H2CoSeO5 [C2/c], -2% biaxial strain in the (001) plane
functional: PET-OMat-S (machine-learned potential)
V/N: 10.9 Å3/atom

Hf3NbO8 [Pmm2]
functional: SevenNet-0 (machine-learned potential)
K0: 160 GPa

CoBr2, two-dimensional crystal, +1.6% uniaxial strain along the shortest lattice vector
functional: PBEsol
electron work function: 5.69 eV

AlGaO3 [R32]
functional: MACE-MPA-0 (machine-learned potential)
V/N: 9.3 Å3/atom

FeSi-type RuSi [P213]
functional: PBEsol0
remark: doubtful: the step to a band edge, which was taken from another method's bands, may not hold here
computed Eg: 1.36 eV
experiment: band gap 0.26 eV (electrical transport)

Al2GaP2As [P3m1], +3% biaxial strain in the (10-10) plane
functional: PET-OMAD-S (machine-learned potential)
strain energy: 17.01 meV/atom
average in-plane stress (tensile positive): 4.195 GPa

Mg2Pt3O8 [P63mc]
functional: PBEsol
lowest optical phonon frequency at Γ (imaginary shown as negative): 63.07 cm⁻¹

monoclinic CuF2 [P21/c], -4.5% uniaxial strain along [001]
functional: PBE
remark: not the ground state; doubtful
density of states within about 0.2 eV of the Fermi energy: 0.187 states/eV per atom
DOS spin polarization near EF: -27.58 %
maximum atom-resolved spin moment: 0.718 Bohr magnetons
strain energy: 6.432 meV/atom
uniaxial stress (+ tensile, − compressive): -3.699 GPa
experiment: CuF2 (P21/c): ordered moment 0.75 μB (for Cu, at 1.9 K, by neutron diffraction, on a powder)

LiAlS2 [P3m1]
functional: PET-OMat-S (machine-learned potential)
lowest optical phonon frequency at Γ (imaginary shown as negative): 92.49 cm⁻¹

NaLiNb2O6 [R3], biaxial ε∥ = -2%, (0001) plane
functional: PBE
me*: 1.25 mₑ

SrMn2P2O8 [P-3]
functional: PBE+U
computed Eg sampled on the k-grid (possibly larger than the full-zone gap, set to 0 when less than 0.1 eV): 3.88 eV

TiAlAs [Fdd2]
functional: r2SCAN
density of states within about 0.2 eV of the Fermi energy: 0.321 states/eV per atom

GeSb2Te4 [R-3m]
functional: r2SCAN
cell parameter a: 4.294 Å
lattice constant c: 39.27 Å
D_calc: 6.566 g/cm3
⟨dNN⟩: 3.004 Å
experiment: a = 4.25, c = 41 Å (selected-area electron diffraction), density 6.467 g/cm³ (stable, layered, calculated from lattice parameters)

MnAl2Te4 [I-42m], +1.8% [001]/[100] shear strain
functional: PBE
me*: 0.70 mₑ

WSiC2 [P-4m2]
functional: PBE
remark: without LO-TO splitting
maximum zone-center phonon frequency (no LO-TO splitting): 707 cm⁻¹

InAl2B3N6 [P-6m2]
functional: rVV10
density of states within about 0.4 eV of the Fermi energy: 0.056 states/eV per atom

TaW2N3 [P-6m2], biaxial ε∥ = +2%, (0001) plane
functional: PET-OMAD-S (machine-learned potential)
strain energy: 13.24 meV/atom
average in-plane stress (tensile positive): 10.14 GPa

GeSi3 [R3m]
functional: PBEsol
stiffness matrix element C33: 177.5 GPa
stiffness matrix element C44: 52.23 GPa

MgGeSi2As4 [I-4]
functional: PBE
D_calc: 3.867 g/cm3
⟨dNN⟩: 2.462 Å
cell parameter a: 6.133 Å
lattice constant c: 10.34 Å
mean As-site bond distance (CN = 2): 2.395 Å

CuSnF6 [R-3], uniaxial [0001] strain of +2%
functional: PBEsol
cell parameter a: 5.118 Å
lattice constant c: 14.14 Å
D_calc: 4.601 g/cm3
⟨dNN⟩: 1.995 Å
minimum first-shell distance around Sn: 1.993 Å
first-shell Sn bond distance (max.): 1.993 Å
experiment: unstrained CuSnF6 (LiSbF6 type, R-3): a = 5.13, c = 13.82 Å

anatase-type ZrO2 [I41/amd]
functional: PBE
computed Eg: 3.87 eV
experiment: ZrO2 (phase not stated): band gap 5.8 eV (gate oxide)

V2Sn2S7Se [P3m1], +2% uniaxial strain along [11-20], other dimensions held
functional: PET-OMat-S+D3(BJ) (machine-learned potential)
strain energy: 2.802 meV/atom
uniaxial stress (+ tensile, − compressive): 2.139 GPa

LiSi2N3 [Cmc21], +1.12% [100]/[001] shear strain
functional: PBE+D3(BJ)
strain energy: 0.397 meV/atom
shear stress: 1.180 GPa

GeSi6C6Sn [R3m]
functional: MACE-MPA-0 (machine-learned potential)
lowest optical phonon frequency at Γ (imaginary shown as negative): 60.84 cm⁻¹

Pt3IrSi4 [Pm], -3% biaxial strain in the (001) plane
functional: MACE-MPA-0 (machine-learned potential)
V/N: 14.6 Å3/atom

MnAlF5 [Immm]
functional: PBEsol
net magnetization: 0.71 μ_B/atom

alpha-AgGaO2
functional: PET-MAD-S 1.6 (machine-learned potential)
stiffness matrix element C44: 13.75 GPa
ν_VRH: 0.359

Ga4Al3As7 [Cm], Cm configuration, 48% heteroatomic pairs
functional: r2SCAN
hole eff. mass (directional harmonic avg.): 0.186 mₑ

TaNbN2 [P-6m2]
functional: PBE
V/N: 10.9 Å3/atom

AlB3N3Sb [Pmm2]
functional: PBE+D3(BJ)
E_f: 0.04 eV/atom

Ca4SnAs [I4mm]
functional: MACE-MPA-0 (machine-learned potential)
V/N: 30.3 Å3/atom

Zn5Se4Te [Imm2]
functional: r²SCAN+D3(BJ)
computed direct band gap: 1.543 eV